Computed values

Crystal, Symmetry, experiment, Functional, Formation enthalpy [eV/atom]
AcZr5Ga3, Immm, -, r²SCAN, -0.39
RhMo₄B₄, "Pmmm, no. 47", -, r²SCAN, -0.30
TiHf₂O₅, "P2₁/c, no. 14", -, r2SCAN+U, -3.52
CoMnO₅B, "P1̄, no. 2", -, r2SCAN+U, -1.84
zincblende CoO, -, CoO (Fm-3m): formation enthalpy = -237.9 kJ/mol, r2SCAN+U, -1.23
MoNbZrN₅, "Cmc2₁, no. 36", -, r²SCAN, -0.96
Ba2Sb, I4/mmm, -, r2SCAN+rVV10, -1.10
NbRuGaO₆, "P1̄, no. 2", -, r²SCAN, -2.10
Cr₄TaTi, "F4̄3m, no. 216", -, r²SCAN, 0.05
VCr₃Mg₂Te₈, "R3̄m, no. 166", -, r2SCAN+rVV10, -0.60
VBiSiO₆, "P2₁/c, no. 14", -, r2SCAN+rVV10, -2.42
Mo₄Si, "P2₁3, no. 198", -, r²SCAN, -0.01
GeSi₂N₄, "Fd3̄m, no. 227", -, r²SCAN, -0.81
Zn₂Fe₅V₃, "R3̄m, no. 166", -, r²SCAN, 0.00
NbY₂S₅, "P1, no. 1", -, r2SCAN+rVV10, -1.93
NiCuCaTe₃, "Pm, no. 6", -, r²SCAN, -0.67